First-principles data

GaAl₃As₄ (space group No. 160), neutral missing arsenic atom (VAs) (site 2 of 4), under -2% of biaxial strain in the (0001) plane ({111} on the underlying cubic axes), 32-atom cell | GGA-PBEsol | mean outward shift of the defect site's first shell of neighbours -0.248 Å | largest shift of a host atom 0.419 Å
CsRbHOCl (space group Cm), (010) surface, 10.8 Å film | r²SCAN | ionization potential 4.08 eV
InGaS₂ (space group No. 15) | r2SCAN+SOC | formation energy -0.68 eV/atom
In₂AlPAs₂ (space group No. 156), germanium-for-aluminum substitution (GeAl) (next to 1 As and 3 P), 1 in 8 | HSE (remark: doubtful) | net spin moment of the cell 0.500 μB | largest spin moment on one atom 0.083 μB
wüstite (FeO) | mBEEF | density of states within about 0.4 eV of the Fermi level 0.709 states/eV per atom | spin polarisation near the Fermi level -99.88 % | largest spin moment on one atom 3.689 μB [experimental value: ordered moment 4.03 μB (for Fe, for the composition Fe₀.₉₉O, at 8 K, by neutron diffraction, on a powder)]
In₅P₂As₂Sb (space group No. 8), (010) surface plane, 6.5 Å film | HISS | calculated smallest direct gap 1.610 eV
VRh₅, (010)-oriented slab, about 11 Å thick, with Pd for the outermost Rh | HSE | calculated band gap 0.00 eV
Fe4CoNi3B4 (space group Amm2), neutral B-on-Fe antisite (next to 4 B, 1 Co, 3 Fe and 7 Ni), 36-atom cell | r²SCAN | density of states within about 0.4 eV of the Fermi level 0.581 states/eV per atom | spin polarisation near the Fermi level -48.02 % | net spin moment of the cell 30.71 μB | largest spin moment on one atom 2.507 μB
SrAgCuSi₂ (space group No. 119), cadmium-for-silver substitution (CdAg), 1 in 5 | r²SCAN | density of states within about 0.4 eV of the Fermi level 0.290 states/eV per atom
CaZn₂Al₂, (100)-oriented slab, about 8 Å thick, with Ga for the outermost Al | r²SCAN (remark: doubtful) | work function 3.88 eV
Ga3N2P (space group P3m1), (11-20) surface, 5.1 Å film | r2SCAN+D3(BJ)-ATM | ionization potential 5.38 eV
La2AgCu3As4 (space group P-4m2), neutral As vacancy (site 3 of 3), 30-atom cell | HSEsol | density of states within about 0.4 eV of the Fermi level 0.210 states/eV per atom
Ca₂YAu₃ (space group No. 12), lanthanum-for-yttrium substitution (LaY), 1 in 4 | r2SCAN+SOC | density of states within about 0.4 eV of the Fermi level 0.549 states/eV per atom
CdZn₆Te₇ (space group No. 160), neutral missing tellurium atom (VTe) (site 3 of 7), 42-atom cell, from the pure elements | HSE (remark: doubtful: it includes the strain energy of another functional's geometry) | formation energy 3.42 eV
SrCa₂Ga₂ (space group No. 127), (101) surface plane, 7.7 Å film | BLYP (remark: doubtful) | density of states within about 0.2 eV of the Fermi level 0.672 states/eV per atom
Co₃PdNi₄ (space group No. 160) | SevenNet-l3i5 (machine-learned potential) | bulk modulus 229 GPa